compound & symmetry & method & V/N [Å³/atom] & experiment \\
\hline
Mo₈BS₁₆Cl₃ & R32, #155 & r²SCAN+rVV10 & 19.9 & - \\
MgCdTe2 & P-4m2 & HSEsol & 33.6 & - \\
Cu₃Sn & Pm3̄m, #221 & r²SCAN+rVV10 & 13.8 & Cu3Sn (Cmcm): volume 14.29 Å³/atom (293 K, diffraction) \\
skutterudite Sn₃Ir₂S₃ & - & r²SCAN+rVV10 & 20.8 & - \\
FePtP6 & Pn-3 & r²SCAN & 15.4 & - \\
Zn5BeSe4Br4 & P-42m & HSE & 27.1 & - \\
stannite Cu₂BeSnS₄ & - & r²SCAN & 18.3 & - \\
Lu₂MoO₆ & P321, #150 & r²SCAN & 12.8 & - \\
Ti2Re3Al2 & I4/mmm & r²SCAN & 14.7 & - \\
Pt₄TeSe₃ & P3m1, #156 & vdW-DF3-opt2 & 21.3 & - \\
Tc₂Ru₂C & P6₃/mmc, #194 & r²SCAN & 12.2 & - \\
strontium dioxide & I4/mmm, #139 & PBE0 & 13.9 & volume 13.76 Å³/atom (diffraction) \\
SrNb₂O₄ & Pbcm, #57 & r²SCAN & 13.4 & - \\
Cs2Zn3SnTe6 & C2/c & r²SCAN+rVV10 & 36.4 & - \\
NbB4 & P63/mmc & GGA-PBEsol & 8.7 & - \\
Ti₃Co₂Cu₂Sb₄ & R3̄m, #166 & r²SCAN & 18.3 & - \\
Ba₄Ge₄O₁₁ & Pmc2₁, #26 & r²SCAN & 17.9 & - \\
LiCa₅Mg₉P₉S & P3m1, #156 & HSE & 21.3 & - \\
Zr₂B₃ & Cmcm, #63 & r²SCAN & 11.6 & - \\
MoGeSi & P3₂12, #153 & r²SCAN & 14.2 & - \\
orthorhombic germanium(II) selenide & - & optB86b-vdW & 23.7 & volume 22.91 Å³/atom (diffraction) \\
HfTi₄InGaC₃ & R3m, #160 & r²SCAN & 14.1 & - \\
tetragonal thallium monoselenide & - & r²SCAN+rVV10 & 28.3 & volume 28.02 Å³/atom (diffraction) \\
LiBiSe₂ & R3̄m, #166 & HSE & 24.0 & - \\
RbGaSi7Te12 & P1 & HSE & 46.0 & - \\
copper iron diselenide & P4̄2m, #111 & r²SCAN & 21.5 & CuFeSe2 (P-42c): volume 21.12 Å³/atom (diffraction) \\
CoPd₃ & P6₃/mmc, #194 & r²SCAN & 14.2 & - \\
ScIr₂Al & Fm3̄m, #225 & r²SCAN & 14.9 & - \\
Al2TiSn3Ta2O16 & P2 & r²SCAN & 10.8 & - \\
Tl₅VO₅ & P2₁, #4 & r²SCAN+rVV10 & 20.2 & - \\
Mo₅NiSi₂ & P4̄m2, #115 & r²SCAN & 14.1 & - \\
Al2SiO4F2 & P42/mnm & r²SCAN & 8.7 & Al2SiO4F2 (Pnma): volume 9.60 Å³/atom (diffraction) \\